First-principles data

Calculations on Ga4InN5 in Immm with PET-OMat-S (machine-learned potential) yield a lowest optical-branch frequency at the BZ center (negative for an imaginary mode) of -223.6 cm^-1.
With DFT (PBE), we obtain for a sheet of InAlO3 (on the lattice of GaAlO3) a lowest optical-branch frequency at the BZ center (negative for an imaginary mode) of -28.70 cm^-1.
With PET-OMAD-S (machine-learned potential), we obtain for Cd3Be3S4Se2 in P3m1 a lowest optical-branch frequency at the BZ center (negative for an imaginary mode) of 28.61 cm^-1.
With DFT (PBEsol), we obtain for InGaAsSb in Pmm2 (+1.5% biaxial strain in the (001) plane) (remark: doubtful: the k-mesh, or the interpolation on it, may be too coarse) a lowest optical-branch frequency at the BZ center (negative for an imaginary mode) of 48.19 cm^-1.
With EAM (force field), we obtain for hexagonal close-packed Re ((0001) in-plane biaxial strain of +1.5%) a lowest optical-branch frequency at the BZ center (negative for an imaginary mode) of 131.4 cm^-1.
Calculations on MoVN2 in P4/mmm with PET-OMAD-S (machine-learned potential) yield a lowest optical-branch frequency at the BZ center (negative for an imaginary mode) of -358.9 cm^-1.
Calculations on Ge3Si5 in Amm2 ((100) in-plane biaxial strain of -1%) with Tersoff (force field) yield a lowest optical-branch frequency at the BZ center (negative for an imaginary mode) of 123.0 cm^-1.
With DFT (r2SCAN), we obtain for Be2Zn3S4Se in R3m a lowest optical-branch frequency at the BZ center (negative for an imaginary mode) of 48.98 cm^-1, a relative permittivity ε_r (electronic contribution, averaged over directions) of 5.423, a static refractive index n(0) averaged over directions of 2.329 and an optical anisotropy Δn (n_e − n_o) of 0.028.
Calculations on cubic SrTiO3 in Pm-3m (+1.5% biaxial strain in the (111) plane) with DFT (PBEsol) yield a lowest optical-branch frequency at the BZ center (negative for an imaginary mode) of -125.7 cm^-1 and a relative permittivity ε_r (electronic contribution, averaged over directions) of 6.405. Experiment gives unstrained SrTiO3 (Pm-3m) an electronic permittivity of 6.1 (refractive index squared).
With MACE-MPA-0 (machine-learned potential), we obtain for L12 PdCu3 in Pm-3m a lowest optical-branch frequency at the BZ center (negative for an imaginary mode) of 138.2 cm^-1.
Calculations on rutile GeO2 in P42/mnm (under 12 GPa) with DFT (PBEsol) yield a lowest optical-branch frequency at the BZ center (negative for an imaginary mode) of 126.8 cm^-1, a relative permittivity ε_r (electronic contribution, averaged over directions) of 4.187, a static refractive index n(0) averaged over directions of 2.046 and an optical anisotropy Δn (n_e − n_o) of 0.076. Measurements on GeO2 (P42/mnm) at ambient pressure find an electronic permittivity of 4.4 (along c). Measurements on GeO2 (hexagonal, P3121) at ambient pressure find a size of the birefringence of 0.04. Measurements on GeO2 (tetragonal, rutile, P42/mnm) at ambient pressure find a refractive index of 2.05.
With DFT (PBEsol), we obtain for Ta4NbC5 in P-6m2 a lowest optical-branch frequency at the BZ center (negative for an imaginary mode) of 45.66 cm^-1.